Simulation summary

We ran r2SCAN+SOC on NaCl-type SnSe and found that its volume is 27.2 Å3/atom. In the lab, it shows a volume of 27.27 Å³/atom (diffraction).
We ran DFT-r2SCAN on Mo3NbC3Si in Immm and found that its ΔHf is 0.29 eV atom⁻¹.
When SnSi5C6 in C2 (at 20 gigapascals) is calculated with DFT-PBEsol, the average electron effective mass is 0.29 m_0.
When Ge5Si9 in C2 ((001) in-plane biaxial strain of +1.6%, no out-of-plane cell relaxation) is calculated with Tersoff (force field), the strain energy Es is 6.868 meV per atom and the mean in-plane stress σ∥ (positive = tensile) is 3.191 GPa.
When the cadmium mercury zinc sulfide CdHgZn2S4 in P3m1 is calculated with DFT (LDA), the average electron effective mass is 0.11 m_0.
When the Y-Ru compound Y3Ru in Pnma (-3% (001) biaxial strain) is calculated with LAK, the volume is 27.3 Å3/atom.
We ran r2SCAN+D3(BJ) on Al4Se3S in P3m1 (+0.8% (0001) biaxial strain) and found that its calculated energy gap is 1.45 eV.
When the bismuth manganese oxide BiMnO3 in R3 is calculated with MACE-MPA-0 (machine-learned potential) (remark: not the ground state; doubtful), the volume is 12.8 Å3/atom.
When the Ti-Nb-Co compound TiNbCo4 in R-3m (shear strain of +1.5% between the [1-100] and [0001] directions) is calculated with DFT-r2SCAN, the DOS within ~0.4 eV of EF is 1.328 states/eV per atom, the strain energy Es is 0.952 meV per atom and the tangential stress is 1.659 GPa.
We ran GW (G₀W₀@PBE) on cubic BaF2 in Fm-3m and found that its calculated energy gap is 9.46 eV. Measurements on it find a band gap of 10.6 eV.
We ran DFT-PBE on the Ru-Co compound RuCo in P3m1 and found that its density ρ is 10.70 g/cm3, its mean nearest-neighbor separation is 2.524 Å, its unit-cell edge length a is 2.649 Å, its cell length c is 12.26 Å and its mean Co-site bond distance (CN = 12) is 2.587 Å.
When TaSiC2 in P3m1 (+0.5% (0001) biaxial strain) is calculated with DFT-PBE (remark: doubtful), the DOS within ~0.4 eV of EF is 0.190 states/eV per atom.
We ran PBE+D3(BJ) on NaPF4 in Cmcm (in the NaBF4 lattice) and found that its average electron effective mass is 1.39 m_0.
When the scandium yttrium aluminum nitride ScYAlN3 in P3m1 is calculated with DFT-PBE, the Debye characteristic temperature from elastic data is 694.8 K.
When willemite-II Si3N4 in I-43d is calculated with PET-OMAD-S+D3(BJ) (machine-learned potential), the relative energy E_rel (reference: P63/m structure) is 62.84 meV per atom.
When the cobalt iridium silicide Co2IrSi6 in I4/mmm is calculated with SevenNet-0 (machine-learned potential), the volume is 13.8 Å3/atom.
When the cadmium zinc telluride CdZnTe2 in R-3m is calculated with DFT-PBEsol, the ΔHf is -0.16 eV atom⁻¹.
We ran DFT-PBEsol on Ce2TiO6 in P-3m1 (remark: without LO-TO splitting) and found that its highest optical phonon frequency at Γ is 591 cm⁻¹.
We ran DFT-PBEsol on the Cu-Co-Al compound CuCoAl2 in P4/mmm and found that its magnetization M is 0.07 Bohr magnetons per atom.
When the strontium zirconium hafnium oxide Sr2ZrHfO6 in P4/mmm is calculated with RPBE (remark: doubtful: it includes the strain energy of another functional's geometry), the ΔHf is -3.10 eV atom⁻¹.
We ran GW (G₀W₀@PBE) on InSc2BN4 in Cm (+1.5% (010) biaxial strain) and found that its calculated minimum vertical band gap is 1.331 eV.
When the Pt-Ag-Cu compound PtAgCu3 in Cm is calculated with PET-OMat-S (machine-learned potential) (remark: without LO-TO splitting), the highest optical phonon frequency at Γ is 220 cm⁻¹.
We ran SevenNet-0 (machine-learned potential) on the Pd-Fe compound PdFe in P-6m2 and found that its volume is 14.0 Å3/atom.
When Ge3Si5 in Cmm2 (-0.8% axial strain in the [010] direction) is calculated with Tersoff (force field), the strain energy Es is 0.582 meV per atom and the stress along the uniaxial loading direction (positive for tension) is -1.112 GPa.
When W3Mo5 in P2/m is calculated with DFT (LDA) (remark: doubtful), the DOS within ~0.2 eV of EF is 0.504 states/eV per atom.
When Nb3GeS4O in P-6m2 is calculated with DFT-PBE, the DOS within ~0.2 eV of EF is 0.446 states/eV per atom.
When In5AlSb6 in Cm is calculated with SevenNet-0 (machine-learned potential), the Hill shear modulus is 12.72 GPa, the Young's modulus (Voigt–Reuss–Hill average) is 34.44 GPa, the Poisson's ratio νH in the Hill approximation is 0.353, the HV (empirical estimate) is 1.921 GPa, the polycrystalline longitudinal sound velocity is 3.286 km/s and the aggregate shear-wave velocity VS is 1.564 km/s.
When the V-Fe-Au compound V6FeAu in Pm-3 is calculated with DFT-PBE, the volume is 13.5 Å3/atom.
We ran DFT-PBE on the indium chromium vanadium oxide InCrV2O8 in C2/m ((001) in-plane biaxial strain of -3%, no out-of-plane cell relaxation) and found that its magnetization M is 0.25 Bohr magnetons per atom.
We ran GFN1-xTB (tight binding) on Ge3Si in R-3m (+1.5% (0001) biaxial strain) and found that its volume is 24.2 Å3/atom.
We ran WC on the zirconium molybdenum nitride ZrMoN2 in P-6m2 (at 5 gigapascals) and found that its DOS within ~0.2 eV of EF is 0.521 states/eV per atom and its mean magnitude of the group velocity on the Fermi surface is 2.750 10⁵ m/s.
When Sn2GeSiO8 in C2/m is calculated with DFT (LDA), the volume is 10.1 Å3/atom.